Calculated properties

Measurements on LiAg3O2 (Ibam) find a volume of 14.10 Å³/atom (diffraction). When LiAg$_{3}$O$_{2}$ (#72) is calculated with SevenNet-l3i5+D3(BJ) (machine-learned potential), the volume is 14 Å³ per atom.

We ran PET-OMat-S (machine-learned potential) on magnesium dibromide (MgBr$_{2}$) (#194) and found that its volume is 32 Å³ per atom.

We ran DFT-PBE on LaMnFeIr$_{2}$As$_{12}$ (#2) and found that its volume is 18 Å³ per atom.

When Ba$_{2}$ZrNbO$_{6}$ (#123) is calculated with MACE-MPA-0 (machine-learned potential), the volume is 15 Å³ per atom.

We ran DFT-PBEsol on CsYCdN2 (P-4m2) and found that its volume is 24 Å³ per atom.

We ran MACE-MPA-0 (machine-learned potential) on Sr$_{2}$RuZrO$_{6}$ (#87) and found that its volume is 13 Å³ per atom.

When AlB$_{3}$N$_{4}$ (#160) (at 4.5 GPa) is calculated with MACE-MPA-0 (machine-learned potential), the volume is 7 Å³ per atom.

We ran Stillinger-Weber (force field) on Zn5S2SeTe2 (F222) and found that its volume is 24 Å³ per atom.

We ran r²SCAN+rVV10 on ordered SnS$_{0.5}$Se$_{0.5}$ (#25) and found that its volume is 26 Å³ per atom.

We ran DFT-PBEsol on Y4As2Se3 (P-6m2) and found that its volume is 27 Å³ per atom.

Measurements on unstrained Ta (Im-3m) find a volume of 18.06 Å³/atom (diffraction). When elemental tantalum (Ta) (#229) (+0.8% uniaxial strain along [110]) is calculated with SevenNet-l3i5 (machine-learned potential), the volume is 18 Å³ per atom.

When NbPtSe$_{2}$Te$_{2}$ (#10) is calculated with PBE+D3(BJ), the volume is 24 Å³ per atom.

When CuNi$_{3}$ (#221) (at 6 GPa) is calculated with MACE-MPA-0 (machine-learned potential), the volume is 11 Å³ per atom.

In experiments on unstrained AlN (P63mc), the volume is 10.43 Å³/atom (diffraction). We ran DFT-r2SCAN on aluminium nitride (AlN) (#216) (-2% uniaxial strain along [001]) and found that its volume is 10 Å³ per atom.

Experiment gives Sn (Fd-3m) a volume of 34.19 Å³/atom (diffraction). We ran DFT (LDA) on α-elemental tin (#227) and found that its volume is 34 Å³ per atom.

We ran GFN1-xTB (tight binding) on Ge$_{2}$Si (#156) (+1.5% uniaxial strain along [11-20]) and found that its volume is 24 Å³ per atom.

When K$_{5}$AgTe$_{3}$ (#189) (at 2 GPa) is calculated with PET-MAD-S 1.6 (machine-learned potential), the volume is 37 Å³ per atom.

When NbTiRu$_{2}$O$_{8}$ (#10) is calculated with DFT-PBE, the volume is 11 Å³ per atom.

We ran DFT-r2SCAN on Pd$_{2}$Ge (#194) and found that its volume is 15 Å³ per atom.

We ran rev-vdW-DF2 on double perovskite Ba$_{2}$ScNbO$_{6}$ and found that its volume is 14 Å³ per atom.

When Sc$_{2}$GaN$_{3}$ (#187) is calculated with MACE-MPA-0 (machine-learned potential), the volume is 13 Å³ per atom.

When ordered W$_{0.75}$Mo$_{0.25}$Se$_{2}$ (#25) (+3% uniaxial strain along [010]) is calculated with GFN1-xTB (tight binding), the volume is 20 Å³ per atom.

As measured, SnO2 (P42/mnm) has a volume of 11.91 Å³/atom (diffraction). We ran MACE-MPA-0 (machine-learned potential) on SnO2 (Fd-3m) and found that its volume is 30 Å³ per atom.

When NbPt$_{2}$Se$_{6}$ (#164) is calculated with rev-vdW-DF2, the volume is 22 Å³ per atom.

In experiments on unstrained InAs (F-43m), the volume is 27.79 Å³/atom (diffraction). When zinc blende indium monoarsenide (#216) (-1% uniaxial strain along [111]) is calculated with DFT-PBE, the volume is 30 Å³ per atom.

When Be2MnScSi2 (P-3m1) (at 4 GPa) is calculated with DFT-PBEsol, the volume is 12 Å³ per atom.

When Si9C (Imm2) is calculated with GFN1-xTB (tight binding), the volume is 19 Å³ per atom.

We ran DFT-PBEsol on LaRh$_{3}$Ga$_{2}$ (#191) (-2% biaxial strain in the (0001) plane) and found that its volume is 17 Å³ per atom.

We ran PET-MAD-S 1.6 (machine-learned potential) on Pt$_{3}$PdGeSi$_{3}$ (#6) (+1% biaxial strain in the (010) plane) and found that its volume is 15 Å³ per atom.

When MnPdPtNi (Pmmm) is calculated with DFT-PBE, the volume is 14 Å³ per atom.

When SiO2 (P3221) is measured, the volume is 12.58 Å³/atom (298 K, diffraction). We ran optB88-vdW on silicon(IV) oxide (SiO$_{2}$) (#33) and found that its volume is 13 Å³ per atom.

When AuPd$_{4}$ (#166) is calculated with PET-OMAD-S (machine-learned potential), the volume is 15 Å³ per atom.